Simulation summary

Task: estimate the DFT (PBEsol) result for intermetallic CeLaZn4 in Imm2, No. 44 ((001) plane strained biaxially by +0.75%).
Answer: net magnetization 0.06 μB/atom

Task: estimate the DFT (PBE) result for intermetallic V2Al9Pb3 in P-3m1, No. 164.
Answer: net magnetization 0.00 μB/atom

Q: What does DFT (PBE) give for lanthanum gadolinium oxide in P3m1, No. 156 ((0001) plane strained biaxially by -2%)?
A: The net magnetization is 1.40 μB/atom.

Task: estimate the DFT (PBE) result for Sr2NiMoO6 in I4/m (remark: not the ground state).
Answer: net magnetization 0.20 μB/atom

Q: What does DFT (PBE) give for intermetallic TiNbCo4Al2 in P4/mmm, No. 123?
A: The net magnetization is 0.38 μB/atom.

Task: estimate the DFT (PBE) result for MnRuAs (manganese ruthenium arsenide) in P-62m, No. 189 ((0001) plane strained biaxially by -2%).
Answer: net magnetization 1.29 μB/atom
When unstrained MnRuAs (Fe2P type, P-62m) is measured, the saturation moment per atom is 1.3 μB.

Task: estimate the DFT (PBE) result for Fe3CoB4 in Pm (+1.5% uniaxial strain along [010]).
Answer: net magnetization 0.42 μB/atom

Task: estimate the r2SCAN meta-GGA result for K2MnSe2O6 in R-3m.
Answer: net magnetization 0.00 μB/atom

Task: estimate the PBE+U result for MnReO5 (manganese rhenium oxide) in Pnma, No. 62.
Answer: net magnetization 0.00 μB/atom

Q: What does PBE+D3(BJ) give for NiIrCl6 in C2 (-4.5% uniaxial strain along [100], other dimensions held)?
A: The net magnetization is 0.13 μB/atom.

Q: What does DFT (PBE) give for CrVO4 in P-421m (+2.4% biaxial strain in the (100) plane)?
A: The net magnetization is 0.50 μB/atom.

Task: estimate the LAK result for Re3Fe3Pt2 in Amm2.
Answer: net magnetization 0.94 μB/atom

Task: estimate the DFT (PBE) result for intermetallic RhCo in P-6m2, No. 187 ((11-20) plane strained biaxially by +0.5%).
Answer: net magnetization 1.25 μB/atom

Q: What does DFT-LDA give for intermetallic FeCoPtNi in Pmmm, No. 47 ((010) plane strained biaxially by -0.8%)?
A: The net magnetization is 1.35 μB/atom.
In experiments on unstrained FeCoPtNi (alloy, Fm-3m), the saturation moment per atom is 1.452 μB (50 K, isothermal magnetization).

Q: What does r2SCAN meta-GGA give for intermetallic Fe4Co3Ni in Cmmm, No. 65 ((001) plane strained biaxially by -1.5%)?
A: The net magnetization is 2.25 μB/atom.

Task: estimate the DFT (PBEsol) result for Ba2MnCrO6 (barium manganese chromium oxide) in P4/mmm, No. 123 (remark: not the ground state).
Answer: net magnetization 0.50 μB/atom

Q: What does DFT (PBEsol) give for intermetallic Fe3Co3PtNi5 in Pm, No. 6 (uniaxially strained by -1.2% along [001])?
A: The net magnetization is 1.35 μB/atom.

Q: What does DFT (PBE) give for Sr3V7B2 (strontium vanadium boride) in P63/mmc, No. 194?
A: The net magnetization is 0.28 μB/atom.

Task: estimate the HSE06 hybrid DFT result for cubic perovskite potassium nickel trifluoride ((001) plane strained biaxially by +3%).
Answer: net magnetization 0.00 μB/atom

Task: estimate the vdW-DF result for Fe2BiSbO6 in Cm, No. 8.
Answer: net magnetization 0.99 μB/atom

Task: estimate the DFT-LDA result for intermetallic YMnAl in P4/nmm, No. 129.
Answer: net magnetization 0.83 μB/atom

Q: What does revPBE give for Cd2TiMnO6 (cadmium titanium manganese oxide) in P4/mmm, No. 123?
A: The net magnetization is 0.30 μB/atom.

Task: estimate the rev-vdW-DF2 result for MnTe in Cmcm (+2.4% uniaxial strain along [010], other dimensions held).
Answer: net magnetization 0.00 μB/atom

Q: What does DFT-LDA give for SrPbRu2O6 (strontium lead ruthenium oxide) in I-42m, No. 121?
A: The net magnetization is 0.24 μB/atom.